cubic double perovskite Ba$_2$CaMoO$_6$, -3% biaxial strain in the (001) plane
functional: DFT-PBE
average volume per atom: 14.5 Å³/atom
measured: unstrained Ba2CaMoO6 (Fm-3m): volume = 14.71 Å³/atom (diffraction)

cubic Nd$_3$Tl in Pm$\bar{3}$m, No. 221
functional: LDA+U
average volume per atom: 28.0 Å³/atom
measured: volume = 29.81 Å³/atom (diffraction)

hexagonal close-packed K
functional: AM05
average volume per atom: 62.6 Å³/atom
measured: K (Im-3m): volume = 71.77 Å³/atom (66 K, diffraction)

cubic Sr$_2$FeTeO$_6$ in Fm$\bar{3}$m, No. 225
functional: DFT-PBEsol
average volume per atom: 12.8 Å³/atom

cubic NiCu in Pm$\bar{3}$m, No. 221
functional: SevenNet-l3i5 (machine-learned potential)
average volume per atom: 11.1 Å³/atom

tetragonal BiScAl$_2$O$_6$ in I$\bar{4}$2m, No. 121
functional: DFT (r2SCAN)
average volume per atom: 10.0 Å³/atom

rhombohedral LiSbF$_6$ in R$\bar{3}$, No. 148
functional: DFT-PBE
average volume per atom: 15.4 Å³/atom

rhombohedral CrVO$_3$ in R3c, No. 161
functional: PET-OMat-S (machine-learned potential)
average volume per atom: 10.5 Å³/atom